* BaSr3Ca2S6 [Cm]: HSE06 hole effective mass (harmonic mean over directions) 0.534 m_0, Ba2CaS3–Sr2CaS3 mixing energy (P-3m1 endmembers as reference) 7.466 meV atom⁻¹
* Mg2AlBiO6 [R3]: r2SCAN (remark: without LO-TO splitting) maximum zone-center phonon frequency (no LO-TO splitting) 660 1/cm
* CaLaS2F [P4/nmm]: r2SCAN+SOC V/N 22.9 Å³/atom
* ScAuO2 [R-3m]: vdW-DF2 computed direct band gap 2.368 eV
* Mn6FeCoNi4 [I4/mmm]: r2SCAN computed electronic band gap 0.00 eV
* Ta3Mn3Ir3Al2Tl [Imm2]: HSE06 hole effective mass (harmonic mean over directions) 0.419 m_0, highest phonon frequency at q = 0 for the cell used in the calculation 329.9 1/cm, TaMnIrAl–TaMnIrTl mixing energy (F-43m endmembers as reference) 7.777 meV atom⁻¹
* Ag2HgSiTeSe3 [Pmn21]: PBEsol highest phonon frequency at q = 0 for the cell used in the calculation 405.0 1/cm, Ag2HgSiTe4–Ag2HgSiSe4 mixing energy (Pmn21 endmembers as reference) 12.07 meV atom⁻¹
* FrKI2 [R-3m], (0001)-plane biaxial strain: +1.5%: DD-r2SCANH computed electronic band gap 6.12 eV
* GaAl3P2Sb2 [P-4m2], +2% [001] uniaxial strain, lateral dimensions fixed: PBEsol (remark: doubtful) mean clamped-ion dielectric constant 11.54, long-wavelength refractive index n∞ averaged over polarisation directions 3.397
* PbO [Pnma], (100)-plane biaxial strain: -3%: r2SCAN+rVV10 (remark: without LO-TO splitting) maximum zone-center phonon frequency (no LO-TO splitting) 528 1/cm
* cubic perovskite SrFeO3 [Pm-3m]: PBEsol (remark: without LO-TO splitting) maximum zone-center phonon frequency (no LO-TO splitting) 538 1/cm; vs expt.: highest zone-centre phonon = 559 cm⁻¹ (cubic perovskite, 300 K, far-infrared ellipsometry)
* PdAuNiSn2 [P3m1]: PBEsol+DMFT maximum dynamically screened moment of a d shell in the paramagnetic state 0.074 μ_B, highest instantaneous on-site magnetic moment of the d electrons 0.957 μ_B, quasiparticle mass enhancement 1.175